Calculated properties

PET-OMAD-S (machine-learned potential) run on Co4Ni4AsP3 [I4mm], at 5 GPa finished: atomic volume = 10.9 Å3/atom
GGA-PBEsol run on NaLiTa2S4 [P-3m1] finished: atomic volume = 16.4 Å3/atom
HSE run on XA-type Fe2CoSi, -0.75% biaxial strain in the (001) plane (remark: doubtful: the cells may be in different spin or electronic states, so their differences needn't come from the stated change) finished: atomic volume = 11.6 Å3/atom
HSE run on B2 NiAl [Pm-3m], -2% uniaxial strain along [110] finished: atomic volume = 11.7 Å3/atom; vs experimental value: unstrained NiAl (Pm-3m): volume = 11.96 Å³/atom (diffraction)
GFN1-xTB (tight binding) run on beta-Sn [I41/amd], -2% biaxial strain in the (110) plane finished: atomic volume = 21.8 Å3/atom; vs experimental value: unstrained Sn (I41/amd): volume = 27.06 Å³/atom (298 K, diffraction)
OFR2 run on CdPo [F-43m] finished: atomic volume = 37.2 Å3/atom; vs experimental value: volume = 37.01 Å³/atom (diffraction)
GGA-PBEsol run on AgPbSeF [P4/nmm] finished: atomic volume = 19.5 Å3/atom
rVV10 run on I [P2/c] finished: atomic volume = 42.3 Å3/atom; vs experimental value: I (Cmce): volume = 42.63 Å³/atom (diffraction)
LDA run on Ge6SiC [R3m], +1% uniaxial strain along [0001] finished: atomic volume = 19.0 Å3/atom
HSE run on ordered Sn0.75Ge0.25Te [R3m] finished: atomic volume = 31.7 Å3/atom
vdW-DF2 run on CIN [R3m], at 2 GPa finished: atomic volume = 23.7 Å3/atom
rev-vdW-DF2 run on β-BiAsO4 finished: atomic volume = 12.9 Å3/atom; vs experimental value: volume = 12.58 Å³/atom (diffraction)
vdW-DF3-opt1 run on Ta2V4N3 [C2/m] finished: atomic volume = 11.3 Å3/atom
TPSS run on V2MoN3 [R32] finished: atomic volume = 9.1 Å3/atom
r²SCAN run on HfZr2O6 [P-31m] finished: atomic volume = 12.5 Å3/atom
GGA-PBEsol run on PtPd6Ag [Fm-3m] finished: atomic volume = 14.8 Å3/atom